Simulation summary

crystal	symmetry	method	calculated band gap [eV]	lab value
bromellite (BeO)	-	an optimally tuned hybrid	11.44	band gap 10.6 eV (wurtzite)
KLuI4	P2/c	HSEsol	4.34	-
Ag1 Ba3 K1 Te3	No. 123	HSE06	1.94	-
Br2 Nb1 S2 Ta1	No. 8	optB86b-vdW	0.39	-
Br4 Cl1 Sb1	No. 63	HSE06	1.60	-
Ba1 F6 Th1	No. 187	HSE06	7.70	-
Gd1 O4 Pa1	No. 141	r²SCAN	2.99	-
Fe1 Li3 O4	No. 13	r2SCANh	2.61	-